First-principles data

Formula & Space group & Case & experiment & Functional & Remark & Result \\
\hline
monoclinic BiVO8Se2 & P21/c, No. 14 & - & volume 13.71 Å³/atom (293 K, diffraction) & r2SCAN meta-GGA & - & volume per atom 14 A^3/atom \\
cotunnite-type strontium hydride & - & - & - & GGA-PBE & - & calculated band gap Eg 3.1 eV \\
cubic BaSnO3 & Pm-3m & on the r2SCAN structure & band gap 3.1 eV (perovskite) & DD-r2SCANH with spin-orbit coupling & - & calculated band gap Eg 3.6 eV \\
orthorhombic CdCu2SiS4 & Pmn21, No. 31 & - & volume 19.24 Å³/atom (diffraction) & BEEF-vdW & - & volume per atom 20 A^3/atom \\
cubic strontium nitrate & Pa-3, No. 205 & - & bulk modulus 33.7 GPa (at 293 K) & r2SCAN meta-GGA & - & bulk modulus 37 GPa \\
Bi7O5F11 & C2 & on the r2SCAN structure & band gap 4.05 eV (UV-vis diffuse reflectance) & B3LYP & it relaxed far from the starting structure & calculated band gap Eg 5.7 eV \\
tetragonal gadolinium cuprate & I4/mmm, No. 139 & - & volume 12.85 Å³/atom (diffraction) & HSE06+D3 & - & volume per atom 12 A^3/atom \\
diamond cubic Si & Fd-3m & on the r2SCAN structure & band gap 1.12 eV (adamantine, 300 K) & evGW0 & - & calculated band gap Eg 1.4 eV \\